Simulation summary

Q: What does DFT (r2SCAN) give for hexagonal RuTiNbC (space group P-6m2)?
A: The energy of formation is -0.6 eV/atom.

Q: What does DFT (PBEsol) give for rhombohedral AlB4N5 (space group R3m)?
A: The static permittivity is 8.

Task: estimate the optB86b-vdW result for PtNiGeSi (space group Pmn21).
Answer: calculated band gap 0.0 eV

Q: What does RS-DDH give for Al3P2As (space group P63mc) (on the lattice of Ga3P2As)?
A: The calculated smallest direct gap is 2.923 eV.

Task: estimate the GW (G₀W₀@LDA) result for tetragonal ordered K0.5Rb0.5CaAs0.5Sb0.5 (space group P4mm).
Answer: calculated band gap 2.0 eV

Task: estimate the PET-OMat-S (machine-learned potential) result for tetragonal AgCo2Hf (space group P4/mmm).
Answer: highest zone-centre vibration of the computed cell 235.8 cm⁻¹

Q: What does DFT (LDA) give for cubic Hf3MgN4 (space group Pm-3m) (+2.4% shear strain between [001] and [110])?
A: The density of states within about 0.2 eV of the Fermi level is 0.147 states/eV per atom, the energy relative to the unstrained cell is 3.413 meV/atom and the shear stress is 4.223 GPa.

Q: What does DFT (r2SCAN) give for tetragonal Mo2SrSi2C (space group P4/mmm)?
A: The density of states within about 0.2 eV of the Fermi level is 0.418 states/eV per atom.

Task: estimate the DFT (r2SCAN) result for triclinic Ga2Al2CaO7 (space group P-1).
Answer: mean electron mass 0.41 m_e

Task: estimate the HSE12s result for cubic MnSrBaTeO6 (space group F-43m) (remark: not the ground state).
Answer: calculated band gap 3.1 eV

Q: What does AM05 give for tetragonal Ru2CaSiP (space group I4mm)?
A: The density of states within about 0.2 eV of the Fermi level is 0.527 states/eV per atom.

Q: What does DFT (PBEsol) give for rhombohedral PbIn2CdO6 (space group R-3)?
A: The lowest optical phonon at the zone centre (negative if imaginary) is 81.87 cm⁻¹.

Q: What does MS0 give for tetragonal Ru3NbSi2 (space group P4/mmm)?
A: The volume is 13 Å³/atom.

Q: What does DFT (PBEsol) give for cubic CdNiRhSc (space group F-43m) (remark: without LO-TO splitting)?
A: The top optical phonon is 226 cm-1.

Q: What does rVV10 give for trigonal ordered Sn0.6Ge0.4S2 (space group P-3m1) (remark: without LO-TO splitting)?
A: The top optical phonon is 348 cm-1.

Q: What does DFT (PBEsol) give for orthorhombic Al4CuPtZr2 (space group Amm2)?
A: The phonon-limited resistivity at 300 K is 49 μΩ cm.

Q: What does N12 give for tetragonal Sn8Cu2AuNi (space group I4/mmm)?
A: The volume is 22 Å³/atom.

Q: What does HISS give for tetragonal MgGaZnTa (space group I-4m2)?
A: The elastic constant C13 is 94.99 GPa, the elastic constant C33 is 158.8 GPa, the elastic constant C44 is 73.06 GPa, the Poisson's ratio (Hill average) is 0.278, the longitudinal speed of sound in a polycrystal is 4.723 km/s and the transverse speed of sound in a polycrystal is 2.620 km/s.

When Ca3SiO (Imma) is measured, a = 6.668, b = 9.43, c = 6.668 Å (single crystal, 295 K, single-crystal XRD, on the paper's own axes).
Task: estimate the DFT (r2SCAN) result for orthorhombic Ca3SiO (space group Imma) (-3.6% uniaxial strain along [010]).
Answer: lattice constant a 6.673 Å, lattice constant b 9.050 Å, lattice constant c 6.716 Å, density 2.691 g/cm³, mean distance to the nearest neighbour 2.474 Å and shortest distance from Ca to its first shell of neighbours 2.279 Å

Task: estimate the hybrid DFT (HSE06) result for orthorhombic ordered Cd0.5Zn0.5Te (space group Pmm2) (+1% biaxial strain in the (001) plane).
Answer: lowest optical phonon at the zone centre (negative if imaginary) 29.96 cm⁻¹

Task: estimate the DFT (PBEsol) result for SnGe (space group R-3m) (at 1 GPa).
Answer: density of states within about 0.2 eV of the Fermi level 0.178 states/eV per atom and mean Fermi velocity 5.164 10⁵ m/s

Task: estimate the v2-sregTM result for Li2HgSnSSe3 (space group Cm).
Answer: hole mass (harmonic mean over directions) 0.435 m_e

Q: What does evGW0@PBEsol give for orthorhombic WYN3 (space group Ama2)?
A: The calculated band gap is 2.5 eV.

Q: What does PET-OMat-S (machine-learned potential) give for tetragonal SnMnN2 (space group I-42d) (on the lattice of ZnSnN2)?
A: The lowest optical phonon at the zone centre (negative if imaginary) is 127.9 cm⁻¹.

Task: estimate the LDA (VWN) result for La2PtCu (space group Amm2).
Answer: density of states within about 0.2 eV of the Fermi level 0.955 states/eV per atom and mean Fermi velocity 3.482 10⁵ m/s

Q: What does vdW-DF give for MgTe (space group R-3m) (+2% uniaxial strain along [11-20], other dimensions held)?
A: The energy relative to the unstrained cell is 2.108 meV/atom and the uniaxial stress, positive in tension is 0.914 GPa.

Q: What does DFT (LDA) give for orthorhombic ordered Sn0.25Si0.75 (space group Pmmn) (remark: without LO-TO splitting)?
A: The top optical phonon is 494 cm-1.

Q: What does DFT (r2SCAN) give for trigonal CuIrLaCa (space group P3m1)?
A: The resistivity from phonons at 300 K (in the basal plane) is 90.50 μΩ cm, the resistivity from phonons at 300 K (along c) is 15.82 μΩ cm, the electron-phonon coupling constant λ is 0.451 and the electrons' mean free path at 300 K is 5.344 nm.

Q: What does DFT (r2SCAN) give for orthorhombic RhAgW2 (space group Pmm2)?
A: The volume is 15 Å³/atom.

Task: estimate the HSE12+SOC result for trigonal WIn2O6 (space group P-31m).
Answer: shear modulus (Hill average) 109.7 GPa, Young's modulus (Hill average) 283.1 GPa, elastic constant C11 369.7 GPa, elastic constant C12 165.8 GPa, elastic constant C13 162.8 GPa and elastic constant C33 314.7 GPa

Q: What does DFT (r2SCAN) give for tetragonal silicon phosphide (SiP) (space group I4mm)?
A: The density of states within about 0.2 eV of the Fermi level is 0.180 states/eV per atom, the mean Fermi velocity is 15.49 10⁵ m/s, the Drude plasma energy (mean over directions) is 8.331 eV, the Drude plasma energy (in the basal plane) is 9.939 eV, the Drude plasma energy (along c) is 3.265 eV and the resistivity times mean free path, ρλ (mean over directions) is 10.88 10⁻¹⁶ Ω m².

Task: estimate the LDA+SOC result for ZnAs2 (space group P-3m1).
Answer: density of states within about 0.2 eV of the Fermi level 0.353 states/eV per atom and mean Fermi velocity 9.005 10⁵ m/s